DFT results

* cubic CdCoNiPb (F-43m): PBEsol bulk modulus K 107 GPa
* TaRuZnNi (Pmmm): MACE-MPA-0 (machine-learned potential) bulk modulus K 207 GPa
* trigonal Sb2AlP2As (P-3m1): r2SCAN bulk modulus K 85 GPa
* trigonal Cd2ZnSeTe2 (P3m1): Stillinger-Weber (force field) bulk modulus K 50 GPa
* rhombohedral Ta3Mo4 (R3m): MACE-MPA-0 (machine-learned potential) bulk modulus K 289 GPa
* triclinic Ga6AsP3Sb2 (P1): PET-MAD-S 1.6+D3(BJ) (machine-learned potential) bulk modulus K 67 GPa
* Pd5Zn (P-62m): PBEsol bulk modulus K 190 GPa
* marcasite FeS2 (Pnnm), at 8 GPa: PET-OMAD-S (machine-learned potential) bulk modulus K 187 GPa [expt.: FeS2 (Pnnm): bulk modulus = 146.5 GPa (powder, high-pressure X-ray diffraction)]
* monoclinic Sc6In3PN2 (C2/m): PBEsol bulk modulus K 93 GPa
* triclinic Ba2Al3GaO8 (P1): PBEsol bulk modulus K 81 GPa
* triclinic CaMgTl2Br5Cl (P1): PBEsol bulk modulus K 20 GPa
* orthorhombic Rh4GaAlSn2 (Pmmm): PBEsol bulk modulus K 187 GPa
* orthorhombic Fe3MnB2 (Fmm2): PBEsol bulk modulus K 233 GPa
* rhombohedral TiW4 (R-3m): EAM (force field) bulk modulus K 239 GPa
* CsCl-type CsI (Pm-3m), at 0.5 GPa: LDA bulk modulus K 19 GPa [expt.: CsI (Pm-3m) at ambient pressure: bulk modulus = 12.2 GPa]
* triclinic ZnFeP2O7 (P1): SevenNet-l3i5 (machine-learned potential) bulk modulus K 69 GPa
* CaTiGa (P4/nmm): PBEsol bulk modulus K 52 GPa
* cubic Hf3TaP (Pm-3m): MACE-MPA-0 (machine-learned potential) bulk modulus K 144 GPa
* tetragonal Zn4RhNi (I4/mmm): PET-OMat-S (machine-learned potential) bulk modulus K 100 GPa
* rhombohedral SrMgSe2 (R-3m): PET-OMat-S (machine-learned potential) bulk modulus K 49 GPa
* monoclinic CaGa3Ge (Cm): PET-OMat-S (machine-learned potential) bulk modulus K 47 GPa
* hcp Ru: LDA bulk modulus K 369 GPa [expt.: bulk modulus = 320.8 GPa (298 K, isothermal)]
* tetragonal MgMoRh2 (P4/mmm): PBEsol bulk modulus K 179 GPa
* cubic TiNiCuZn (F-43m): PBEsol bulk modulus K 164 GPa
* BaN6 (Fddd): PET-MAD-S 1.6 (machine-learned potential) bulk modulus K 34 GPa [expt.: BaN6 (P21/m): bulk modulus = 42 GPa]
* tetragonal Nb2TaIr (P4_2/mmc): PBEsol bulk modulus K 247 GPa
* tetragonal In2Sc5TiAg4 (I4/mmm): PBEsol bulk modulus K 88 GPa
* LiSrSb (P63/mmc): SevenNet-l3i5+D3(BJ) (machine-learned potential) bulk modulus K 38 GPa
* tetragonal YNbO4 (I4_1/amd): PBEsol bulk modulus K 135 GPa
* rhombohedral CaBiO3 (R3): PBEsol bulk modulus K 98 GPa
* orthorhombic Cs3BrCl2 (Cmcm): PBEsol bulk modulus K 13 GPa
* GaAlO3 (R-3): PBEsol bulk modulus K 230 GPa